Calculated properties

A sheet of WMoSe4 [C2/m] (3 layers) was studied in PET-OMat-S+D3(BJ) (machine-learned potential), where its cleavage energy equals 0.6 J/m2.
Within PBEsol, a thin (0001)-oriented layer of Sb (thickness ≈ 15 Å, As substituted for the outermost Sb) is found to have a mean distance to the nearest neighbour of 2.860 Å, a height between the outermost atoms of 12.21 Å and a distance from a replaced site to the nearest atom of the rest of the film of 2.799 Å.
Within SevenNet-0 (machine-learned potential), N1 O1 Ta1 (001) [C2/m] (12.8 Å thin film) is found to have a surface energy of 1.1 J/m2.
Within r2SCAN, Hf1 O4 Zr1 (001) [P4̄2₁m] (12.9 Å thin film) is found to have a calculated smallest direct gap of 4.170 eV.
L1₁-ordered PtCu (101̄0) (4.7 Å thin film) was studied in MACE-MPA-0 (machine-learned potential), where its surface energy equals 1.7 J/m2.
The (100) surface of monoclinic GaAlO3 [C2/m] (17.3 Å film) was studied in RPBE, where its ionization energy equals 6.6 eV.
In4GaP5 [Imm2] was studied in PBE0@PBE, where its calculated smallest direct gap equals 2.092 eV. In experiments on Ga0.2In0.8P (alloy, F-43m), the band gap is 1.54 eV (single crystal, 300 K, direct, absorption).
Within PBEsol, Ge6 Mo2 W1 [C2/m] is found to have a density of states within about 0.4 eV of the Fermi level of 0.254 states/eV per atom.
Within MS2, La4 Sr3 [Cm] is found to have a density of states within about 0.4 eV of the Fermi level of 1.500 states/eV per atom.
A neutral Ti vacancy (V_Ti) in C54 TiSi₂ (calculated in a cell of 36 atoms) was studied in LDA, where its density of states within about 0.4 eV of the Fermi level equals 0.419 states/eV per atom.
Within PBEsol, Mo2WGeSi5 [Cm] is found to have an energy of formation of -0.5 eV/atom.
Within HSE06@PBE, the (110) surface of Ca4ZnO5 [I4/m] (21.1 Å film) is found to have an electron affinity of 1.2 eV.
Within PET-OMAD-S (machine-learned potential), rock-salt AgBr is found to have a longitudinal speed of sound in a polycrystal of 3.044 km/s, a transverse speed of sound in a polycrystal of 1.172 km/s and an elastic Debye temperature of 139.4 K. Experimentally, AgBr (Fm-3m) has a longitudinal speed of sound of 2.9 km/s and a Debye temperature of 140 K (calorimetric, fit at T near theta/2).
The (100) surface of SiGeC2 [P-4m2] (11.0 Å film, hydrogen-capped) was studied in PBEsol, where its calculated band gap equals 1.8 eV.
Within HSE06, Al1 N2 Sc1 (010) [Pna2₁] (3.4 Å thin film) is found to have an electron affinity of 1.9 eV.
A neutral C-on-N antisite in Zr4C3N [Pm-3m] (32-atom cell) was studied in PBE, where its density of states within about 0.4 eV of the Fermi level equals 0.204 states/eV per atom.
Within LDA, 1T-SnSe₂ is found to have a calculated band gap of 0.2 eV. In the lab, it shows a band gap of 1.23 eV (piezoreflectance and absorption).
Within HSE03, a vanadium substitutional on Mo (site 2 of 2) in Mo1 S2 Se2 W1 [Pm] (on 1 of 4 sublattice sites) (remark: doubtful) is found to have a calculated widest gap near the Fermi level of 0.737 eV, a net spin moment of the cell of 0.250 μB and a largest spin moment on one atom of 0.297 μB. In experiments on Mo1 S2 Se2 W1 (alloy, P63/mmc), the optical gap is 1.74 eV (nanostructure, UV-Vis absorbance).
Within PBE, As2 Ba1 Co1 Fe1 (100) [I4̄m2] (7.8 Å thin film) (remark: doubtful) is found to have a work function of 3.7 eV.
Within MACE-MPA-0 (machine-learned potential), I1 Mg1 Sc1 Se2 (100) [I4̄m2] (4.3 Å thin film) is found to have a surface energy of 0.2 J/m2.
Within PBEsol, Cd5 S4 Se1 (112̄0) [R3m] (6.2 Å thin film) is found to have a mean distance to the nearest neighbour of 2.487 Å, a distance between the film's outermost nuclei of 4.731 Å and a shortest distance between two atoms of 2.451 Å.
Within PET-OMat-S (machine-learned potential), a Pb substitutional on Sb (Pb_Sb) in cuprostibite (Cu₂Sb) (on 1 of 8 sublattice sites) is found to have a substitution energy of 0.5 eV.
Ni3 Sn1 [P6₃/mmc] was studied in LDA, where its energy of formation equals -0.1 eV/atom. Experiment gives it a formation enthalpy of -97.3 kJ/mol (298 K).
An isolated sheet of Bi1 Sb1 Se3 [R3m] (1L) was studied in LDA, where its calculated band gap equals 0.6 eV.